First-principles data

- (11-20)-oriented B2NP surface (space group R3m), 7.2 Å film: PBEsol (remark: doubtful: the gap is so narrow that the bands may be crossed or inverted) calculated smallest direct gap 0.719 eV
- (001)-oriented KNaTe surface (space group Pnma), 4.7 Å film: HSE06@PBE calculated smallest direct gap 2.496 eV
- K2NaAlF6 (space group Fm-3m), (110) surface, 8.6 Å film: r2SCAN calculated smallest direct gap 6.318 eV
- (110)-oriented zinc-blende HgSe surface (space group F-43m), 4.4 Å film: TPSS calculated smallest direct gap 1.222 eV [measured: bulk HgSe (F-43m): band gap = 0.0 eV (zero-gap material)]
- (001)-oriented B1 PbS surface, 15.0 Å film: HSE06 calculated smallest direct gap 1.393 eV [measured: bulk PbS (rocksalt, Fm-3m): smallest direct gap = 0.41 eV (300 K)]
- Cd3ZnO4 (space group C2/m): r2SCAN0+D4 calculated smallest direct gap 2.088 eV [measured: Cd3ZnO4 (alloy, Fm-3m): optical gap = 2.8 eV]
- In2GaSe3 (space group Cm): HSE06@PBE calculated smallest direct gap 0.941 eV
- SiO2, thin film exposing the (0001) face, about 9 Å thick, with S for the outermost O: HSE06@PBE calculated smallest direct gap 4.231 eV
- (10-10)-oriented NbSiC2 surface (space group P63mc), 5.5 Å film: r2SCAN+rVV10 calculated smallest direct gap 0.504 eV
- InGaS2 (space group P-3m1), 2D form, 3 layers: HSE06@PBE calculated smallest direct gap 2.141 eV
- (11-20)-oriented Ga5P2As3 surface (space group R3m), 3.9 Å film: PBEsol calculated smallest direct gap 1.813 eV [measured: bulk GaAs0.6P0.4 (alloy, F-43m): band gap = 1.91 eV (300 K)]
- (010)-oriented GeSi7 surface (space group Cmm2), 4.7 Å film, hydrogen-capped: PBEsol calculated smallest direct gap 1.760 eV
- InAlN2 (space group I-42d): r2SCAN calculated smallest direct gap 1.868 eV [measured: Al0.5In0.5N (alloy, wurtzite, P63mc): optical gap = 2.56 eV (film, sputtered on sapphire, degenerate n-type 10^20-10^21 cm-3, Burstein-Moss shifted)]
- HfSnO4 (space group P21/m): PBEsol calculated smallest direct gap 2.640 eV
- clausthalite (PbSe), (001) slab, 12.3 Å film: PBE calculated smallest direct gap 0.914 eV [measured: bulk PbSe (rocksalt, Fm-3m): smallest direct gap = 0.29 eV (300 K)]
- ZrTiO4 (space group I-4m2), (100) surface, 3.9 Å film: HSE06 calculated smallest direct gap 5.627 eV [measured: bulk ZrTiO4 (alloy, Pbcn): band gap = 3.65 eV (diffuse reflectance at room temperature)]
- SnGe2Se3 (space group Cm): HSEsol calculated smallest direct gap 0.408 eV
- (100)-oriented MgGeO3 surface (space group C2/m), 6.2 Å film: r2SCAN calculated smallest direct gap 4.314 eV [measured: bulk MgGeO3 (Pbca): optical gap = 5.68 eV (polycrystal, 295 K, diffuse reflectance)]
- (11-20)-oriented MgCdZn2S4 surface (space group R3m), 9.8 Å film: vdW-DF-cx calculated smallest direct gap 2.529 eV
- (001)-oriented NaBiO2 surface (space group C2/c), 4.8 Å film: revPBE calculated smallest direct gap 2.366 eV
- In2Ga2AlP5 (space group R3m), (11-20) surface, 6.0 Å film: r2SCAN calculated smallest direct gap 0.948 eV
- (010)-oriented TiGeO4 surface (space group Cmmm), 6.4 Å film: LDA calculated smallest direct gap 1.627 eV
- (110)-oriented YScInN3 surface (space group I4mm), 9.3 Å film: LDA calculated smallest direct gap 0.863 eV
- (110)-oriented NaCl-type BaS surface, 15.7 Å film: HSE06 calculated smallest direct gap 2.602 eV [measured: bulk BaS (NaCl type, Fm-3m): smallest direct gap = 3.94 eV (single crystal, 2 K, direct gap at X point)]